formula	space group	system	functional	remark	result	measured
Y8P3Te4Se	R-3m	-	HISS	-	density of states within about 0.4 eV of the Fermi level 0.304 states/eV per atom	-
hexagonal Ni3Sn	-	-	DFT-PBEsol	-	energy of formation -0.22 eV/atom	formation enthalpy -93.8 kJ/mol (LT, 298 K)
D019 trinickel aluminide	-	neutral Ni vacancy, cell size N_atoms = 24	DFT-HSE06	doubtful	net spin moment of the cell 6.263 μB	-
In2PSb	Cm	(010)-oriented surface, 4.4 Å thin film	HISS+SOC	-	calculated smallest direct gap 2.432 eV	-
K2NaGaI4	P2/m	-	DFT-PBEsol	-	bulk modulus 15 GPa	-
BiSbSe2Te	R3m	two-dimensional (2D) nanosheet, thickness of 2 layers	HSE06@PBE	-	calculated smallest direct gap 1.125 eV	bulk BiSbSe2Te (tetradymite solid solution, R-3m): band gap 0.3 eV (77 K, scanning tunneling spectroscopy)
CaCuSb	P6_3/mmc	(11-20)-oriented surface, 6.6 Å thin film	GAM	-	calculated smallest direct gap 0.241 eV	-
SrCaTi2N4	P4mm	neutral Sr self-interstitial, cell size N_atoms = 32	DFT-r2SCAN	doubtful: the moment doesn't fit the electron count, so bands are partly filled on this k-mesh	calculated widest gap near the Fermi level 1.297 eV; calculated gap between filled and empty levels 0.000 eV	-
AuAgBiSe3	P2_1/m	(010)-oriented surface, 6.1 Å thin film	PET-OMAD-S (machine-learned potential)	-	surface energy 0.31 J/m2	-
Ag2Cu	C2/m	substitutional Pd impurity at the Ag site (site 3 of 3), 1 out of 24	SG4	doubtful: it includes the strain energy of another functional's geometry	substitution energy -0.20 eV	-
CaPdZn11	P-1	-	r2SCAN+SOC	-	density of states within about 0.4 eV of the Fermi level 0.311 states/eV per atom	-
Ca2VO4	Pbam	(010)-oriented surface, 13.7 Å thin film	HSEsol	-	calculated band gap 3.08 eV	-